Computed values

DFT (PBEsol) gives a nanosheet of MgCl2 an E_vac − E_CBM of 2.17 eV.
PBE+U predicts that Fe2Lu2O5 (space group Pbam, no. 55) has a computed band gap on the k-point mesh, which may exceed the true gap (0 if below 0.1 eV) of 1.80 eV.
PET-OMat-S (machine-learned potential) gives vacancy-ordered double perovskite SnCs2Br6 a formation energy per atom of -1.41 eV per atom.
DFT (PBE) gives Pb6S3SeTe2 (space group C2/m, no. 12) (-1% isotropic strain within the (100) plane) a ΔE vs. the undeformed cell of 1.720 meV/atom and a mean in-plane stress σ∥ (positive = tensile) of -0.927 GPa.
DFT (PBEsol) gives SnGe3Te4 (space group C2/m) (-1.6% uniaxial strain along [001]) a unit-cell edge length a of 14.11 Å, a length of lattice vector b of 4.243 Å, a c lattice constant of 7.233 Å, a ρ of 6.585 g cm⁻³, an average nearest-neighbour interatomic distance of 2.948 Å and a d_min(Ge–first shell) of 2.922 Å.
DFT (PBEsol) gives Sc3In3AlN7 (space group Cm) a volume of 11.4 Å³/atom.
DFT (PBEsol) gives Ba3SeTe2 (space group P-6m2, no. 187) a lowest ω_opt(Γ) (< 0 if imaginary) of 43.27 cm^-1 and a mean electronic dielectric constant ε∞ of 6.074.
DFT (PBEsol) gives SnCO4 (space group Cc) (remark: doubtful) a direction-averaged hole mass mh (harmonic mean) of 7.468 mₑ.
DFT (PBE) predicts that a nanosheet of MoSe2 (biaxial in-plane strain ε = -0.5%) has an average nearest-neighbour interatomic distance of 2.537 Å, a distance between the outermost atomic planes of 3.350 Å, a d_min(Se–first shell) of 2.537 Å and a maximum distance from Se to its first-shell neighbors of 2.537 Å.
HSE06 hybrid DFT gives B1 NaBr (+1.5% equibiaxial strain in (111), other strain components zero) a computed direct gap Eg,dir of 5.069 eV. Experiment gives unstrained NaBr (Fm-3m) a band gap of 7.4 eV.
PBE+U predicts that VTiCoO4 (space group Imma, no. 74) has a volume of 11.2 Å³/atom.
PET-OMat-S (machine-learned potential) gives Li2O (space group Pn-3m, no. 224) (at 2 GPa) a lowest ω_opt(Γ) (< 0 if imaginary) of -182.9 cm^-1.
r2SCAN meta-GGA predicts that SnCo2Zr (space group Fm-3m, no. 225) (using the TiCo2Sn cell parameters) has a C12 of 187.8 GPa, a C44 of 138.4 GPa, a largest atomic spin magnetic moment of 1.164 μB, a Poisson's ratio from the Hill-averaged bulk and shear moduli of 0.296, a longitudinal sound velocity vl (polycrystalline) of 6.438 km s⁻¹ and a polycrystalline shear wave velocity of 3.464 km s⁻¹.
DFT (PBE) predicts that NbTiC2 (space group P4/mmm, no. 123) (at 1.5 GPa) has a unit-cell edge length a of 3.119 Å, a c lattice constant of 4.401 Å, a ρ of 6.393 g cm⁻³, an average nearest-neighbour interatomic distance of 2.201 Å, a d_min(Nb–first shell) of 2.201 Å and a maximum distance from Nb to its first-shell neighbors of 2.205 Å.
DFT (PBE) gives BaPSe3 (space group P21/c, no. 14) a volume of 30.1 Å³/atom. As measured, it has a volume of 28.68 Å³/atom (diffraction).
DFT (PBEsol) predicts that Mn6RuPdN2 (space group P4/mmm) (+1.5% biaxial strain in the (001) plane, other dimensions held) (remark: doubtful) has a magnetization M of 1.25 Bohr magnetons per atom.
DFT-LDA predicts that SnPbSr6O2 (space group P4/mmm, no. 123) (remark: doubtful) has a Hill shear modulus of 41.85 GPa, a VRH-averaged elastic modulus E of 99.65 GPa, a C11 of 107.4 GPa, a C12 of 27.28 GPa, a C13 of 26.41 GPa and a C33 of 108.3 GPa.
optB88-vdW gives SiSSe (space group P3m1, no. 156) (using the GeSSe cell parameters) a direction-averaged hole mass mh (harmonic mean) of 0.477 mₑ, a Hill shear modulus of 20.61 GPa, a VRH-averaged elastic modulus E of 49.33 GPa, a C11 of 101.0 GPa and a C12 of 28.99 GPa.
CHGNet 0.3.0 (machine-learned potential) gives HgCd2Zn2S5 (space group R3m) (+3% biaxial strain in the (0001) plane) a volume of 24.4 Å³/atom.
r2SCAN meta-GGA predicts that CdMg3Se2Te2 (space group Pmmm, no. 47) has a direction-averaged hole mass mh (harmonic mean) of 0.461 mₑ.
LAK gives AlGa2InO6 (space group Cm, no. 8) (remark: doubtful: it includes the strain energy of another functional's geometry) a formation energy per atom of -2.41 eV per atom.
DFT (PBEsol) gives cubic RbGeI3 (using the CsGeI3 cell parameters) a computed E_gap of 0.34 eV.
BLYP gives VWO4 (space group Pmn21, no. 31) a computed E_gap of 0.00 eV.
DFT (PBE) predicts that SnGe2SiO8 (space group P2) has a bulk elastic modulus of 215 GPa.